First-principles data

HSE06 predicts that Mg₃MoO₆ (space group #146) has a calculated smallest direct band-gap energy Eg,dir of 4.02 eV. r2SCAN predicts that RaPtSi (space group #14) has a cell volume per atom of 27.3 Å³/atom. r2SCAN+rVV10 predicts that lithium aluminum telluride (LiAlTe₂) (space group #62) has a cell volume per atom of 30.3 Å³/atom. r2SCAN gives NiThN₂ (space group #140) a crystallographic density Dx of 10.34 g/cm³, an E_coh of 6.11 eV per atom and an electronic DOS g(EF) of 0.234 per eV per atom. PBE gives NiCuBe₆ (space group #187) a total magnetic moment per atom of 0.00 μ_B/atom. VASP (PBE-D3) predicts that CO adsorbed at the Zn site of MgO(001) under +2% strain has an Eb of 0.174 eV. r2SCAN+U predicts that BaY₂NiO₅ (space group #71) has a maximum local magnetic moment of 1.61 μ_B, a saturation magnetization of 0.00 T and an energy of the lowest non-ferromagnetic order relative to the ferromagnetic state of -57 meV per magnetic atom. r2SCAN+rVV10 gives the (0 0 1) CsCo₂Sb₂ surface (space group #139) (alternative slab cut, spin polarization off) a surface energy γ of 0.67 J/m². r2SCAN+rVV10 predicts that Ir₄Cd₂B₃ (space group #25) has a cell volume per atom of 13.0 Å³/atom. G0W0 from r2SCAN predicts that lucabindiite (KAs₄O₆Cl) has a quasi-particle gap from single-shot GW of 5.76 eV. r2SCAN predicts that Mg₄Rh₃PtAl (space group #107) has a formation energy from the elements of -0.73 eV per atom. r2SCAN gives NaCaAcCl₆ (space group #143) a self-trapped hole (STH) binding energy of 1.01 eV and an ε_STH − ε_VBM of 2.75 eV. r2SCAN gives LuZrPd₂ (space group #123) a crystallographic density Dx of 10.23 g/cm³, an E_hull (compound itself excluded from the hull) of 63 meV/atom, an E_coh of 5.31 eV per atom and an electronic DOS g(EF) of 0.81 per eV per atom. r2SCAN predicts that BaAg₂ (space group #191) has a cell volume per atom of 29.8 Å³/atom. As measured, BaAg2 (Imma) has a volume of 27.99 Å³/atom (293 K, diffraction). VASP (PBEsol) gives SiC with 1×10¹⁶ cm⁻³ P at +0.6% strain (remark: the next with an even envelope) an energy gap to the next level of 32.2 meV. r2SCAN gives RbIr₂Si₂ (space group #139) a total magnetic moment per atom of 0.00 μ_B/atom.